When InGa6P3As4 (space group R3m) is calculated with DFT-r2SCAN, the length of lattice vector a is 3.987 Å and the length of lattice vector c is 68.49 Å.
When intermetallic LaNiIn (space group P31m) is calculated with DFT-r2SCAN, the length of lattice vector a is 7.601 Å and the length of lattice vector c is 4.021 Å.
When BaPbTi2O6 (space group Amm2) is calculated with DFT-PBEsol, the length of lattice vector a is 3.914 Å, the lattice parameter b is 7.848 Å and the length of lattice vector c is 8.218 Å.
When Cu substituting for Ni in Sc2RuNi (space group P4/mmm) (1 in 8) is calculated with DFT-r2SCAN, the length of lattice vector a is 3.206 Å, the length of lattice vector c is 6.242 Å, the average bond length at the dopant site (8 nearest neighbors) is 2.784 Å and the lattice volume change on a per-atom basis is 0.599 %.
We ran DFT-HSE06 on a substitutional P impurity at the Se site (site 1 of 2) in a sheet of ZrSe2I2 (1 of 12 replaced) and found that its length of lattice vector a is 7.391 Å, its lattice parameter b is 12.88 Å, its out-of-plane distance between the outermost atoms is 4.308 Å, its mean dopant–nearest-neighbour distance is 2.196 Å and its relative change in area per atom is 0.816 %.
When a substitutional In impurity at the Cr site (site 1 of 2) in chromium carbide (Cr3C2) (space group Cmcm) (1 of 18 replaced) is calculated with DFT-r2SCAN, the length of lattice vector a is 2.798 Å, the lattice parameter b is 9.203 Å, the length of lattice vector c is 7.092 Å, the average bond length at the dopant site (4 nearest neighbors) is 2.228 Å and the lattice volume change on a per-atom basis is 3.587 %.
We ran DFT-r2SCAN on TiRu6Al5 (space group I4/mmm) and found that its length of lattice vector a is 4.245 Å and its length of lattice vector c is 17.93 Å.
When a substitutional Pb impurity at the Zr site in rock-salt ZrC (space group Fm-3m) (1 of 16 replaced) is calculated with DFT-r2SCAN, the length of lattice vector a is 4.730 Å, the average bond length at the dopant site (6 nearest neighbors) is 2.453 Å and the lattice volume change on a per-atom basis is 1.187 %.
When L12 FePd3 (space group Pm-3m) is calculated with DFT-r2SCAN, the length of lattice vector a is 3.861 Å. In the lab, FePd3 (Pm-3m) shows a = 3.848 Å (L1_2).
When Pb substituting for In (site 2 of 2) in Zn3In2Se6 (space group R3) (1 in 6) is calculated with DFT-r2SCAN, the length of lattice vector a is 7.027 Å, the length of lattice vector c is 20.09 Å, the average bond length at the dopant site (4 nearest neighbors) is 2.787 Å and the lattice volume change on a per-atom basis is 1.119 %.
When cobalt zirconium silicide (Co2ZrSi2) (space group I4/mmm) is calculated with DFT-r2SCAN, the length of lattice vector a is 3.718 Å and the length of lattice vector c is 9.607 Å.
When Fe substituting for Rh (next to 5 Pt and 7 Rh) in Rh7Pt5 (space group C2/m) (1 in 21) is calculated with DFT-PBEsol, the length of lattice vector a is 11.51 Å, the lattice parameter b is 3.824 Å, the length of lattice vector c is 8.591 Å, the average bond length at the dopant site (12 nearest neighbors) is 2.676 Å and the lattice volume change on a per-atom basis is -0.270 %.
When Al5Ge (space group Cmmm) is calculated with DFT-r2SCAN, the length of lattice vector a is 4.066 Å, the lattice parameter b is 12.18 Å and the length of lattice vector c is 3.940 Å.
When GeBi2Te4 (space group R-3m) is calculated with r2SCAN+rVV10, the length of lattice vector a is 4.330 Å and the length of lattice vector c is 42.05 Å. Experiment gives it a = 4.323 Å (trigonal).
We ran DFT-r2SCAN on strontium gold antimonide (Sr2Au2Sb) (space group Immm) and found that its length of lattice vector a is 4.650 Å, its lattice parameter b is 6.728 Å, its length of lattice vector c is 8.819 Å, its calculated density is 8.317 g/cc, its ⟨dNN⟩ is 3.014 Å and its shortest interatomic distance d_min is 2.777 Å.
We ran r2SCAN+rVV10 on PtSnS3Te (space group P3m1) and found that its length of lattice vector a is 3.687 Å and its length of lattice vector c is 11.71 Å.
We ran DFT-r2SCAN on a substitutional Ga impurity at the B site in Ru2Y2BSi2 (space group C2/m) (1 of 4 replaced) and found that its length of lattice vector a is 10.85 Å, its lattice parameter b is 4.186 Å, its length of lattice vector c is 6.966 Å, its average bond length at the dopant site (2 nearest neighbors) is 2.244 Å and its lattice volume change on a per-atom basis is 3.004 %.
When MnRh5In4 (space group P4/mmm) is calculated with DFT-r2SCAN, the length of lattice vector a is 3.179 Å, the length of lattice vector c is 15.81 Å, the calculated density is 10.69 g/cc, the ⟨dNN⟩ is 2.734 Å and the shortest interatomic distance d_min is 2.692 Å.
We ran r2SCAN+D3(BJ) on V substituting for Ta (site 1 of 2) in 4Hb-TaS2 (space group P63/mmc) (1 in 12) and found that its length of lattice vector a is 3.346 Å, its length of lattice vector c is 23.76 Å, its average bond length at the dopant site (6 nearest neighbors) is 2.424 Å and its lattice volume change on a per-atom basis is 0.320 %.
We ran DFT-r2SCAN on GeSe2 (space group Fdd2) and found that its length of lattice vector a is 12.43 Å, its lattice parameter b is 23.88 Å and its length of lattice vector c is 7.402 Å.
We ran DFT-PBEsol on intermetallic Sc2FeCo3 (space group P63/mmc) and found that its length of lattice vector a is 4.861 Å, its length of lattice vector c is 7.727 Å, its calculated density is 6.775 g/cc, its ⟨dNN⟩ is 2.521 Å and its shortest interatomic distance d_min is 2.384 Å.
We ran DFT-r2SCAN on ordered CdS0.375Se0.375Te0.25 (space group Pm) and found that its length of lattice vector a is 6.108 Å, its lattice parameter b is 8.703 Å and its length of lattice vector c is 8.706 Å.
When a substitutional As impurity at the O site (3-fold site) in orthorhombic InLaO3 (space group Pnma) (1 of 24 replaced) is calculated with DFT-r2SCAN, the length of lattice vector a is 6.068 Å, the lattice parameter b is 8.287 Å, the length of lattice vector c is 5.819 Å, the average bond length at the dopant site (3 nearest neighbors) is 2.573 Å and the lattice volume change on a per-atom basis is 3.930 %.
We ran DFT-r2SCAN on intermetallic Ti4AgIn3 (space group Fmmm) and found that its length of lattice vector a is 5.885 Å, its lattice parameter b is 5.888 Å and its length of lattice vector c is 17.00 Å.
We ran DFT-HSE06 on Hf2SiGeO8 (space group I-4m2) and found that its length of lattice vector a is 6.606 Å, its length of lattice vector c is 6.086 Å, its calculated density is 7.324 g/cc, its ⟨dNN⟩ is 1.750 Å and its mean Hf–neighbor distance (8 nearest neighbors) is 2.186 Å.
We ran DFT-r2SCAN on intermetallic MgCu2Zn4 (space group R-3m) and found that its length of lattice vector a is 4.246 Å, its length of lattice vector c is 18.60 Å, its calculated density is 7.082 g/cc, its ⟨dNN⟩ is 2.509 Å and its shortest interatomic distance d_min is 2.473 Å.
When Bi substituting for Hf in CaLa2HfO6 (space group R3) (1 in 4) is calculated with DFT-HSE06, the length of lattice vector a is 5.936 Å, the length of lattice vector c is 14.92 Å, the average bond length at the dopant site (6 nearest neighbors) is 2.224 Å and the lattice volume change on a per-atom basis is 1.803 %.
When thallium lead iodide (TlPbI3) (space group Cmcm) is calculated with DFT-r2SCAN, the length of lattice vector a is 4.663 Å, the lattice parameter b is 15.29 Å and the length of lattice vector c is 11.89 Å. When TlPbI3 (Cmcm) is measured, a = 4.622, b = 14.871, c = 11.814 Å (295 K, powder X-ray diffraction, on the paper's own axes).
We ran DFT-PBEsol on TbZn3 (space group Pnma) and found that its length of lattice vector a is 6.548 Å, its lattice parameter b is 4.337 Å, its length of lattice vector c is 9.887 Å, its calculated density is 8.399 g/cc, its ⟨dNN⟩ is 2.635 Å and its shortest interatomic distance d_min is 2.518 Å.
We ran DFT-HSE06 on a substitutional vanadium impurity at the Nb site in rhombohedral NbKO3 (14.3% V-doped) and found that its length of lattice vector a is 5.655 Å, its length of lattice vector c is 6.977 Å, its average bond length at the dopant site (6 nearest neighbors) is 1.969 Å and its lattice volume change on a per-atom basis is -0.342 %.
When a substitutional Bi impurity at the Pb site in lead zinc selenide (PbZnSe2) (space group P63mc) (1 of 8 replaced) is calculated with r2SCAN+rVV10, the length of lattice vector a is 4.025 Å, the length of lattice vector c is 15.29 Å, the average bond length at the dopant site (3 nearest neighbors) is 2.748 Å and the lattice volume change on a per-atom basis is -0.520 %.
We ran DFT-r2SCAN on Cd substituting for Ru in B2 RuAl (space group Pm-3m) (1 in 16) and found that its length of lattice vector a is 2.997 Å, its average bond length at the dopant site (8 nearest neighbors) is 2.727 Å and its lattice volume change on a per-atom basis is 1.465 %.